r²SCAN+U predicts that AgCdZnF5 (Pmmm) (spin-unpolarized) has a volume of 17.8 Å³ per atom.
r²SCAN+U+rVV10 gives Rb2CrF4 (P21/c) a volume of 18.3 Å³ per atom.
r²SCAN predicts that PdBi (P63/mmc) has a volume of 22.6 Å³ per atom. As measured, it has a volume of 22.04 Å³/atom (diffraction).
r²SCAN predicts that rubidium hyperoxide (I4/mmm) has a volume of 19.3 Å³ per atom. When RbO2 (I4/mmm) is measured, the volume is 21.23 Å³/atom (diffraction).
r²SCAN+rVV10 predicts that SnCl2 (Pm) has a volume of 26.0 Å³ per atom. Experimentally, SnCl2 (Pnma) has a volume of 26.49 Å³/atom (diffraction).
r²SCAN+rVV10 predicts that Li5BO4 (Aea2) has a volume of 7.9 Å³ per atom.
r²SCAN gives RbLi6Se3 (P-3m1) a volume of 23.6 Å³ per atom.
PBE gives Na4EuTe3 (I4/mcm) a volume of 31.9 Å³ per atom.
r²SCAN predicts that Ba2BeAs2 (Ibam) has a volume of 28.9 Å³ per atom.
r²SCAN gives NaPt6Zn5 (I4/mmm) a volume of 14.5 Å³ per atom.
r²SCAN+U gives Ba2MnTcO6 (P-6m2) a volume of 13.3 Å³ per atom.
r²SCAN gives Ru2TiSb (I4/mmm) a volume of 15.5 Å³ per atom.
PBEsol predicts that CsCl-type NdCd has a volume of 27.1 Å³ per atom.
r²SCAN+U gives Cs2CoO3 (Cmcm) a volume of 22.4 Å³ per atom.
r²SCAN predicts that CsTl2Cl6 (F-43m) has a volume of 29.8 Å³ per atom.
r²SCAN+rVV10 gives PbTa2S3 (P-6m2) a volume of 19.5 Å³ per atom.
r²SCAN+rVV10 predicts that RaAl2Te4 (Cccm) has a volume of 36.7 Å³ per atom.
r²SCAN gives LaPtZn2 (Cmcm) a volume of 20.0 Å³ per atom.
r²SCAN gives Li5Sr4Mn2N8 (C2) a volume of 12.6 Å³ per atom.
r²SCAN+D4 gives C6O2N4S2 (P-1) a volume of 13.4 Å³ per atom.
r²SCAN+rVV10 predicts that Li2Sr4Mg6N7 (P3m1) has a volume of 15.1 Å³ per atom.
r²SCAN+rVV10 predicts that PtSi2As2 (Cc) has a volume of 18.2 Å³ per atom.
HSEsol predicts that Cs2Pd3Se5 (P-6m2) has a volume of 29.5 Å³ per atom.
r²SCAN+U gives ZnFe2(AsO4)2(OH)2 (P21/c) a volume of 11.1 Å³ per atom. When it is measured, the volume is 10.94 Å³/atom (diffraction).
r²SCAN gives Eu2YBe2Si4 (Cmmm) a volume of 18.9 Å³ per atom.
PBE gives potassium difluorophosphate (P21/m) a volume of 18.1 Å³ per atom. Measurements on KPO2F2 (Pnma) find a volume of 15.87 Å³/atom (diffraction).
r²SCAN+D4 predicts that BiCdO3 (R3) (no spin) has a volume of 14.3 Å³ per atom.
r²SCAN gives Eu5Nb4SbO20 (I41/a) a volume of 12.9 Å³ per atom.
HSE06 gives ordered MgHf0.5Zr0.5N2 (R-3m) a volume of 11.3 Å³ per atom.
r²SCAN+rVV10 predicts that SrEu(CO3)2 (R3m) has a volume of 12.4 Å³ per atom.
r²SCAN+U predicts that K3NiO2(O2) (P-1) has a volume of 17.1 Å³ per atom.
r²SCAN predicts that Fe3Se5S (P2/m) has a volume of 16.0 Å³ per atom.